Computed values

According to DFT (r2SCAN), TaGe2 in I4/mmm has a density of states within about 0.2 eV of the Fermi energy of 0.258 states/eV per atom, a mean Fermi velocity ⟨vF⟩ of 8.457 10⁵ m/s, a VRH shear modulus G of 133.2 GPa, a VRH-averaged elastic modulus E of 313.3 GPa, an E − E(P6222) of 50.85 meV/atom and a polycrystalline Poisson's ratio ν (Hill average) of 0.176.
At the rev-vdW-DF2 level, the gallium yttrium nitride GaYN₂ in #164 shows a cell volume per atom of 14.4 A^3/atom.
At the DFT-PBEsol level, Cs1 H6 I1 in #166 shows a cell volume per atom of 18.1 A^3/atom.
According to DFT (r2SCAN), SiGe in P-4m2 has a ΘD (elastic) of 474.4 K.
At the TM level, Ca4 S1 Se3 in #65 shows a formation energy from the elements of -2.14 eV per atom.
According to DFT-PBEsol, Hf2CoSi2 in C2/m has a density of states within about 0.2 eV of the Fermi energy of 0.630 states/eV per atom.
At the hybrid DFT (HSE06) level, the cesium rubidium potassium antimonide Cs₄RbKSb₂ in #189 shows a calculated band gap Eg of 0.67 eV.
At the DFT-PBEsol level, Mg2Zn2SSe2Te in Amm2 shows a CBM effective mass of 0.16 m0.
At the DFT-PBEsol level, Ge2 Na2 Se5 in #14 (remark: without LO-TO splitting) shows an ω_max(Γ) of 310 cm-1.
At the DFT-PBEsol level, rhodochrosite (MnCO₃) (+1% strain applied along the [0001] axis) shows a maximum atom-resolved spin moment of 4.452 μB, an E(ε) − E(0) of 0.358 meV/atom and an axial stress under uniaxial loading (tensile positive) of 0.924 GPa. As measured, unstrained MnCO3 (calcite, R-3c) has an ordered moment of 5 μB (for Mn).
At the DFT (r2SCAN) level, Be4 Cd2 Se3 Te3 in #156 shows a cell volume per atom of 23.7 A^3/atom.
At the DFT (r2SCAN) level, CaV4O10 in Pmm2 (spins ferromagnetic) shows a magnetization M of 0.13 μ_B/atom.
According to hybrid DFT (HSE06), the molybdenum tin oxide MoSn₂O₆ in #136 has a calculated band gap Eg of 1.60 eV.
At the mTASK level, C1 O2 in #60 shows a calculated band gap Eg of 10.20 eV.
At the DFT (LDA) level, H1 Na1 Te1 in #11 shows a direction-averaged hole mass mh (harmonic mean) of 0.542 m0.
According to vdW-DF-C09, Ca4RhAg3 in R-3m has a cell volume per atom of 22.6 A^3/atom.
At the hybrid DFT (HSE06) level, Mo3 Se6 Sn1 Te2 in #156 (under 4.5 GPa pressure) shows a density of states within about 0.4 eV of the Fermi energy of 0.425 states/eV per atom.
According to r2SCAN+D3(BJ)-ATM, Ca3 Ge1 O1 in #74 (+1% strain applied along the [100] axis) has a cell volume per atom of 20.7 A^3/atom. Measurements on unstrained Ca3 Ge1 O1 (Pm-3m) find a volume of 21.14 Å³/atom (diffraction).
According to r2SCAN+rVV10, Cd6 S1 Se4 Te1 in #21 (remark: doubtful: it includes the strain energy of another functional's geometry) has a formation energy from the elements of -0.69 eV per atom.
According to hybrid DFT (HSE06), Ag1 H4 Li3 Se4 in #3 has a theoretical density of 3.271 g/cm³, an avg. NN distance rNN of 1.856 Å, a cell parameter a of 5.981 Å, a b-axis lattice constant of 5.942 Å, a c of 6.413 Å and an interaxial angle β in the conventional cell of 92.30 degrees.
At the DFT (r2SCAN) level, the nickel antimonide Ni₃Sb in #194 (under 15 GPa pressure) shows a calculated band gap Eg of 0.00 eV.
According to DFT (r2SCAN), the iridium silicide IrSi in #194 has a compression modulus of 233 GPa.
At the hybrid DFT (HSE06) level, InGaN2 in P-3m1 shows a CBM effective mass of 0.13 m0.
At the r2SCAN+rVV10 level, Pt4 S6 Se4 Ta1 in #156 shows a formation energy from the elements of -0.59 eV per atom.
According to r2SCAN+D3(BJ), Ga4Al4TeSe7 in P3m1 has a cell volume per atom of 25.4 A^3/atom.
According to DFT (r2SCAN), the Zr-Au-Pb compound ZrAuPb in #62 has a calculated band gap Eg of 0.00 eV.
At the MACE-MPA-0 (machine-learned potential) level, HfCo2Ni2Ga3 in P-4m2 (remark: without LO-TO splitting) shows an ω_max(Γ) of 230 cm-1.
At the DFT (LDA) level, C₅H₃Cl₂HgI₂P in #15 shows a cell volume per atom of 19.0 A^3/atom.
At the DFT-PBEsol level, Fe5PtPd3Ni in P4mm (-1% biaxial strain in the (100) plane) shows a c of 18.07 Å, a theoretical density of 11.23 g/cm³, an avg. NN distance rNN of 2.574 Å, a distance from palladium to the closest atom in its first coordination shell of 2.619 Å, a distance from Pd to its farthest first-shell neighbor of 2.662 Å and an out-of-plane strain normal to (100) of 0.641 %.
According to optB86b-vdW, the cobalt gold silicide Co₂Au₅Si in #55 has a density of states within about 0.4 eV of the Fermi energy of 0.739 states/eV per atom, an electron spin polarization in an energy window around EF of -45.98 % and a maximum atom-resolved spin moment of 0.910 μB.
According to TPSSh, Sb2 Se2 Te1 in #166 (under 0.5 GPa pressure) has a calculated minimum direct band gap of 0.808 eV.
At the hybrid DFT (HSE06) level, the Ti-Nb-Sn compound TiNb₂Sn in #131 shows a cell volume per atom of 18.2 A^3/atom.